DFT results

According to MACE-MPA-0 (machine-learned potential), Ge₃Ti₅ (space group No. 193) (+1% biaxial strain in the (0001) plane) has a volume per atom of 16.5 Å³/atom. In the lab, unstrained Ge3Ti5 (P63/mcm) shows a volume of 16.06 Å³/atom (diffraction).